DFT results

| compound | space group | case | functional | remark | result | lab value |
|---|---|---|---|---|---|---|
| ε-SnAg₃ | - | (010) in-plane biaxial strain of +4.5%, no out-of-plane cell relaxation | DFT-PBEsol | doubtful | strain energy 43.60 meV per atom | - |
| α-quartz SiO2 | P3221 | - | r2SCAN+D3(BJ) | doubtful: it includes the strain energy of another functional's geometry | energy relative to the P41212 phase -14.16 meV per atom | - |
| PtTi₃Si₄ | Pm | ε_[010] = +0.5%, uniaxial | DFT-PBE | - | a 4.954 Å; cell parameter along the b axis 3.750 Å; c lattice constant 6.437 Å; crystal density 6.264 g/cm3; average nearest-neighbor distance ⟨dNN⟩ 2.483 Å; shortest Si–neighbor distance in the first coordination shell 2.443 Å | - |
| ordered Cd₀.₅Zn₀.₅Te | R3̄m | - | PET-OMAD-S (machine-learned potential) | - | ΔHf -0.21 eV/atom | - |
| ordered W₀.₂₅Mo₀.₇₅Se₂ | P6̄m2 | - | rev-vdW-DF2 | - | ΔHf -0.65 eV/atom | - |
| WN (tungsten mononitride) | P6̄2m | - | revPBE | - | D(E) averaged from about 0.2 eV below to about 0.2 eV above EF 0.809 states/eV per atom | - |
| Cu3Au-type Pt₃Mn | - | - | DFT (r2SCAN) | - | magnetic moment 1.15 μB/atom | saturation moment per atom 1.01 μB |
| Co₃Cu | P6̄m2 | - | DFT-PBE | - | crystal density 8.977 g/cm3; average nearest-neighbor distance ⟨dNN⟩ 2.463 Å; a 2.498 Å; c lattice constant 8.227 Å; average Cu-site bond length (12 nearest neighbors) 2.536 Å | - |
| GeHf2N4 | R3m | - | DFT (r2SCAN) | doubtful: it includes the strain energy of another functional's geometry | ΔHf -1.13 eV/atom | - |
| ZrSn3S8 | - | sheet, -1.2% biaxial strain in its plane | PET-MAD-S 1.6 (machine-learned potential) | - | strain energy 3.315 meV per atom; average in-plane stress σ2D (+ tensile, − compressive) -1.152 N/m | - |
| NbNO | I41md | at 4 GPa | PET-OMAD-S (machine-learned potential) | - | volume per atom 12.7 Å3/atom | NbNO (P21/c) at ambient pressure: volume 10.65 Å³/atom (diffraction) |
| AlGaNP | P3m1 | - | PET-OMat-S+D3(BJ) (machine-learned potential) | - | lowest q = 0 optical phonon frequency ν_opt (minus sign if imaginary) 60.65 1/cm | - |
| TiHfSSe₃ | - | 2D sheet | DFT-PBE | - | a 3.631 Å; cell parameter along the b axis 12.57 Å; average nearest-neighbor distance ⟨dNN⟩ 2.544 Å; thickness d from the bottommost to the topmost atom 3.239 Å | - |
| Mn₂La₂I | P6̄m2 | - | DFT (LDA) | - | volume per atom 23.9 Å3/atom | - |
| Cd₂AsBr | R3m | - | PET-OMat-S (machine-learned potential) | - | compression modulus 20 GPa | - |
| Zr2Ge2PCl | P4mm | - | PET-MAD-S 1.6 (machine-learned potential) | - | single-crystal elastic constant C44 68.22 GPa; ν_VRH 0.250; longitudinal sound velocity vl (polycrystalline) 5.809 km s⁻¹; polycrystalline shear wave velocity 3.353 km s⁻¹; Debye temperature ΘD from the average sound velocity 420.1 K | - |